First-principles data

SevenNet-l3i5 (machine-learned potential) run on HfGeO4 [Cmmm], +3% biaxial strain in the (001) plane finished: mean atomic volume = 11.7 Å3/atom [experimental value: unstrained HfGeO4 (I41/a): volume 10.34 Å³/atom (diffraction)]
PBEsol run on In3GaAsSb3 [Pmm2, No. 25], ε = +1.6% along [010], all other strain components zero finished: ⟨d_NN⟩ = 2.722 Å, minimum distance from Sb to its nearest neighbors = 2.692 Å, first-shell Sb bond distance (max.) = 2.812 Å
PET-MAD-S 1.6 (machine-learned potential) run on SiC [P-6m2, No. 187] finished: relative energy E_rel (reference: R3m structure) = 1412 meV/atom
PBE run on Ru2PtNi intermetallic [P4mm, No. 99], ε_biax = -1.2% in the (001) plane finished: mean atomic volume = 13.4 Å3/atom
GFN1-xTB (tight binding) run on B3 AlP, uniaxially strained by -1.5% along [001] finished: mean atomic volume = 21.4 Å3/atom
r2SCAN run on NiCu3 [Cmmm], at 4.5 GPa finished: lattice parameter along the a axis = 2.647 Å, b lattice parameter = 4.063 Å, lattice parameter c = 8.142 Å, mass per unit volume = 9.454 g/cc, ⟨d_NN⟩ = 2.412 Å, minimum distance from Ni to its nearest neighbors = 2.408 Å
optB86b-vdW run on NaLiTaNbO6 [R3] (remark: doubtful: it includes the strain energy of another functional's geometry) finished: E_form = -2.79 eV/atom
PBE run on Hf2ZrTiO8 (hafnium zirconium titanium oxide) [P2, No. 3], uniaxially strained by +0.8% along [001] finished: first-shell O bond distance (max.) = 2.180 Å, mean transverse normal strain = -0.296 %
PET-MAD-S 1.6 (machine-learned potential) run on HfMoN2 (hafnium molybdenum nitride) [P-6m2, No. 187], ε_biax = +2% in the (0001) plane finished: lowest optical phonon frequency at Γ (imaginary shown as negative) = 110.8 cm^-1
PBE run on Ni3Ag3Sn2 intermetallic [Pm, No. 6], ε_biax = +3.6% in the (001) plane (remark: doubtful) finished: first-shell Ni bond distance (max.) = 3.139 Å
PBEsol run on GaSb (gallium antimonide) [R-3m, No. 166] finished: E_form = 0.16 eV/atom [experimental value: GaSb (F-43m): formation enthalpy -41.9 kJ/mol, or -0.217 eV per atom]
PET-MAD-S 1.6 (machine-learned potential) run on TaNbO5 (tantalum niobium oxide) [P2/m, No. 10], ε_biax = +2.4% in the (001) plane finished: mean atomic volume = 18.7 Å3/atom
PET-OMat-S (machine-learned potential) run on SnC3 (tin carbide) [P-4m2, No. 115] finished: mean atomic volume = 10.4 Å3/atom
r2SCAN run on TiMoN2 [P-3m1], on the lattice of ZrMoN2 finished: Fermi velocity averaged over the Fermi surface = 3.332 10⁵ m/s
PBEsol run on SnSi5 [Imm2], at 1 GPa (remark: doubtful: the gap is so narrow that the bands may be inverted) finished: electron effective mass m* = 0.26 m₀
PBE run on HfZrGe2O8 [I-4], -0.5% uniaxial strain along [110] finished: E_strain = 0.244 meV/atom, uniaxial tensile stress (negative in compression) = -1.305 GPa